Simulation summary

crystal; symmetry; case; theory; remark; result; expt.
Ga1 N6 Sc5; P2/m; -; GGA-PBEsol; -; θ_D^el 813.4 K; -
Re3 Ta1; P4/nmm; -; HSE06 hybrid DFT; doubtful: this method may have relaxed the cell to another structure than the given one; DOS near E_F (about ±0.2 eV) 0.497 states/eV per atom; -
NiAs-type MgSe; -; -; PET-MAD-S 1.6 (machine-learned potential); -; "lattice thermal conductivity (κ_xx + κ_yy + κ_zz)/3 at room temperature 5.469 W/m-K; lattice contribution to the thermal conductivity normal to the c axis at room temperature 4.851 W/m-K; lattice contribution to the c-axis thermal conductivity at room temperature 6.706 W/m-K; average κ_L at room temperature (isotopically pure) 5.659 W/m-K"; -
Ru1 Ti2 W1; Fm-3m; -; r2SCAN meta-GGA; -; intrinsic resistivity at 300 K 10.8 micro-ohm cm; -
RuNi2Al3; P4/mmm; -; HSE06 hybrid DFT; -; atomic volume 12.3 Å^3/atom; -
Al3 As3 Ga1 P1; Cm; under biaxial strain of -1% in the (010) plane; HSE06 hybrid DFT; -; theoretical electronic band gap 2.03 eV; -
Pd1 Pt3 S4; Fmmm; -; GGA-PBEsol; -; formation energy per atom -0.44 eV/atom; -
Al1 Ga1 Sb2; R3m; superlattice with a 1 + 1 repeat; DFT-LDA; -; atomic volume 28.1 Å^3/atom; -
Al1 In1 Ni8 Sc2; Immm; -; GGA-PBEsol; -; formation energy per atom -0.38 eV/atom; -
MgRhZn; Amm2; +3% biaxial strain in the (100) plane, other dimensions held; v2-sregTM; -; theoretical electronic band gap 0.00 eV; -
Lu1 O1; P63/mmc; -; PET-OMat-S (machine-learned potential); -; atomic volume 13.2 Å^3/atom; -
Y2CuZnAs2O2; P-4m2; +2.4% biaxial strain in the (110) plane; vdW-DF3-opt2; -; theoretical electronic band gap 0.00 eV; -
Ge2 Mg1 S2 Te1; P3m1; -; r2SCAN meta-GGA; -; formation energy per atom -0.49 eV/atom; -
Ca6 S2 Se3 Te1; C2/m; -; DFT-LDA; -; directional harmonic mean hole mass ⟨1/m_h*⟩⁻¹ 0.418 m0; -
Hf1 Sb1 Sr1; I4/mmm; -; HSE06 hybrid DFT; -; theoretical electronic band gap 0.00 eV; -
In2 Te1; Cmcm; under biaxial strain of +1% in the (100) plane; HSE06 hybrid DFT; -; atomic volume 31.6 Å^3/atom; -
B1 Cu2 In1 Se3 Te1; P1; -; GGA-PBEsol; -; conduction-band effective mass 0.08 m0; -
Ga2 Mn1 Ni3; P-3m1; under biaxial strain of +0.75% in the (0001) plane; PBEsol+SOC; -; theoretical electronic band gap 0.00 eV; -
Cd1 Sb2 Sn1; I-42d; -; PET-MAD-S 1.6+D3(BJ) (machine-learned potential); without LO-TO splitting; top zone-centre optical mode 185 1/cm; -
B1 Ir6 Y2; Fm-3m; -; vdW-DF; -; DOS near E_F (about ±0.2 eV) 0.455 states/eV per atom; -
Ag1 O4 S1; P-1; -; OFR2; -; DOS near E_F (about ±0.4 eV) 0.314 states/eV per atom; -
Ba1 F1 Sc1 Se2; P4/mmm; -; r2SCAN meta-GGA; -; "density 4.990 g/cm^3; mean NN distance 2.583 angstrom; unit-cell parameter a 5.358 angstrom; cell parameter along the c axis 4.164 angstrom; ⟨d_NN⟩ (Se site, 2-fold coordination) 2.679 angstrom"; -
moganite (SiO2); -; under biaxial strain of -1.5% in the (100) plane; BKS (force field); -; atomic volume 11.9 Å^3/atom; unstrained SiO2 (C2/c): volume 12.67 Å³/atom (298 K, diffraction)
Ba2LaRuO6; R-3; +1.5% biaxial strain in the (0001) plane, other dimensions held; DFT-LDA; not the ground state; maximum local spin moment 1.847 Bohr magnetons; unstrained Ba2LaRuO6 (P-1): ordered moment 1.96 μB (powder, for Ru, neutron diffraction)